{"formula": "NiO", "sg": "No. 225", "measured": "a = 4.177 Å (fcc)", "xc": "B3LYP", "lattice parameter a [Å]": 4.220}
{"formula": "SrHfO3", "sg": "No. 62", "measured": "a = 5.765, b = 8.134, c = 5.752 Å (powder, neutron diffraction, on the paper's own axes)", "xc": "DFT (LDA)", "lattice parameter a [Å]": 5.728, "length of lattice vector b [Å]": 8.048, "c [Å]": 5.682}
{"formula": "K2PdSe10", "sg": "No. 55", "xc": "DFT (r2SCAN)", "lattice parameter a [Å]": 8.474, "length of lattice vector b [Å]": 16.719, "c [Å]": 11.189}
{"formula": "RbPSe6", "sg": "No. 29", "measured": "a = 11.776, b = 6.858, c = 11.46 Å (293 K, diffraction, on the paper's own axes)", "xc": "r²SCAN0", "lattice parameter a [Å]": 11.930, "length of lattice vector b [Å]": 7.005, "c [Å]": 11.721}
{"formula": "Ba2YbTaO6", "sg": "Fm-3m", "measured": "a = 8.39 Å (diffraction)", "xc": "PBE+D3", "lattice parameter a [Å]": 8.416}
{"formula": "BaZnF4", "sg": "No. 36", "measured": "a = 4.191, b = 14.513, c = 5.836 Å (10 K, diffraction, on the paper's own axes)", "xc": "r²SCAN+D3", "lattice parameter a [Å]": 4.209, "length of lattice vector b [Å]": 14.401, "c [Å]": 5.790}
{"formula": "BaSrTi2O6", "sg": "No. 225", "xc": "DFT (r2SCAN)", "lattice parameter a [Å]": 7.923}
{"formula": "EuPO4", "sg": "P21/c", "measured": "b = 6.862 Å (diffraction, on the paper's own axes)", "xc": "PBE0", "lattice parameter a [Å]": 6.351, "length of lattice vector b [Å]": 6.895, "c [Å]": 8.029, "lattice parameter β [deg]": 126.04}
{"formula": "Eu", "sg": "No. 229", "xc": "vdW-DF2", "lattice parameter a [Å]": 4.429}
{"formula": "α-Bi2O3", "sg": "P21/c", "measured": "a = 5.849, b = 8.166, c = 7.51 Å (monoclinic alpha, P21/c setting, on the paper's own axes)", "xc": "revTPSS", "lattice parameter a [Å]": 5.894, "length of lattice vector b [Å]": 8.101, "c [Å]": 7.453, "lattice parameter β [deg]": 112.41}
{"formula": "LiFePO4", "sg": "Pnma", "measured": "a = 10.343, b = 6.018, c = 4.701 Å (olivine (triphylite), 300 K, Pnma setting, powder XRD, on the paper's own axes)", "xc": "vdW-DF2", "lattice parameter a [Å]": 10.574, "length of lattice vector b [Å]": 6.097, "c [Å]": 4.779}
{"formula": "perovskite RbMnF3", "sg": "No. 221", "measured": "a = 4.25 Å (cubic, X-ray diffraction)", "xc": "r²SCAN+D3", "lattice parameter a [Å]": 4.221}
{"formula": "Ca2Ge", "sg": "No. 62", "measured": "a = 7.734, b = 4.834, c = 9.069 Å (diffraction, on the paper's own axes)", "xc": "DFT (r2SCAN)", "lattice parameter a [Å]": 7.652, "length of lattice vector b [Å]": 4.834, "c [Å]": 9.007}
{"formula": "spinel Co3S4", "measured": "a = 9.401 Å (linnaeite, spinel type, 298 K, X-ray diffraction)", "xc": "DFT-PBE", "lattice parameter a [Å]": 9.292}
{"formula": "Na2Ti2As2O", "sg": "I4/mmm", "measured": "a = 4.079, c = 15.316 Å (anti-K2NiF4 type, 280 K, powder neutron diffraction)", "xc": "HSEsol", "lattice parameter a [Å]": 4.022, "c [Å]": 15.155}
{"formula": "rhombohedral CsGeBr3", "sg": "No. 160", "measured": "a = 7.905, c = 9.976 Å (powder X-ray diffraction)", "xc": "SCAN", "lattice parameter a [Å]": 7.853, "c [Å]": 9.889}
{"formula": "enargite-type Cu3PS4", "measured": "a = 7.289, b = 6.334, c = 6.083 Å (single crystal, 296 K, single-crystal XRD, on the paper's own axes)", "xc": "optB88-vdW", "lattice parameter a [Å]": 7.289, "length of lattice vector b [Å]": 6.357, "c [Å]": 6.105}
{"formula": "K2Ce(PO4)2", "sg": "No. 141", "measured": "a = 7.032, c = 16.68 Å (diffraction)", "xc": "rev-vdW-DF2", "lattice parameter a [Å]": 6.884, "c [Å]": 17.735}
{"formula": "LaAu2Ge2", "sg": "No. 139", "measured": "a = 4.422, c = 10.45 Å (ThCr2Si2-type tetragonal, 300 K, powder XRD)", "xc": "vdW-DF3-opt2", "lattice parameter a [Å]": 4.472, "c [Å]": 10.459}
{"formula": "Rh2O3", "sg": "No. 167", "measured": "a = 5.11, c = 13.82 Å (corundum type)", "xc": "AM05", "lattice parameter a [Å]": 5.103, "c [Å]": 13.849}
{"formula": "SrCu2O2", "sg": "No. 141", "measured": "a = 5.48 Å (single crystal, X-ray diffraction)", "xc": "BLYP", "lattice parameter a [Å]": 5.695, "c [Å]": 9.830}
{"formula": "orthorhombic perovskite TmFeO3", "measured": "a = 5.576, b = 7.584, c = 5.251 Å (diffraction, on the paper's own axes)", "xc": "PBE+D3", "lattice parameter a [Å]": 5.592, "length of lattice vector b [Å]": 7.539, "c [Å]": 5.183}
{"formula": "KZn4(BO3)3", "sg": "P2/c", "xc": "MS2", "lattice parameter a [Å]": 6.897, "length of lattice vector b [Å]": 4.984, "c [Å]": 12.535, "lattice parameter β [deg]": 93.38}
{"formula": "tetragonal TbPO4", "measured": "a = 6.94, c = 6.068 Å (tetragonal)", "xc": "HSE06+D3", "lattice parameter a [Å]": 6.877, "c [Å]": 6.014}
{"formula": "chalcopyrite LiGaTe2", "sg": "No. 122", "measured": "a = 6.338, c = 11.701 Å (chalcopyrite, 300 K, powder XRD)", "xc": "r²SCAN+rVV10", "lattice parameter a [Å]": 6.335, "c [Å]": 11.754}
{"formula": "Li2EuGeS4", "sg": "I-42m", "measured": "a = 6.545, c = 7.696 Å (tetragonal, 173 K)", "xc": "optB88-vdW", "lattice parameter a [Å]": 6.532, "c [Å]": 7.673}
{"formula": "Tl6SI4", "sg": "P4/mnc", "measured": "a = 9.176, c = 9.588 Å (293 K, diffraction)", "xc": "vdW-DF3-opt2", "lattice parameter a [Å]": 9.147, "c [Å]": 9.631}
{"formula": "hexagonal close-packed Tc", "measured": "a = 2.74, c = 4.398 Å (hexagonal, X-ray diffraction)", "xc": "BLYP", "lattice parameter a [Å]": 2.795, "c [Å]": 4.454}
{"formula": "lillianite (Pb3Bi2S6)", "measured": "a = 4.09, b = 13.58, c = 20.51 Å (diffraction, on the paper's own axes)", "xc": "PBE+D3", "lattice parameter a [Å]": 4.077, "length of lattice vector b [Å]": 13.399, "c [Å]": 20.610}
{"formula": "K3Ta2AsS11", "sg": "Cc", "xc": "optB88-vdW", "lattice parameter a [Å]": 14.397, "length of lattice vector b [Å]": 12.441, "c [Å]": 9.519, "lattice parameter β [deg]": 100.34}
{"formula": "PbCl2-type SnCl2", "measured": "a = 7.793, b = 4.43, c = 9.207 Å (diffraction, on the paper's own axes)", "xc": "revPBE+D3", "lattice parameter a [Å]": 7.682, "length of lattice vector b [Å]": 4.408, "c [Å]": 9.141}
{"formula": "Ta4AlC3 MAX phase", "measured": "a = 3.11, c = 24.12 Å (α (413 MAX phase))", "xc": "vdW-DF-cx", "lattice parameter a [Å]": 3.080, "c [Å]": 24.583}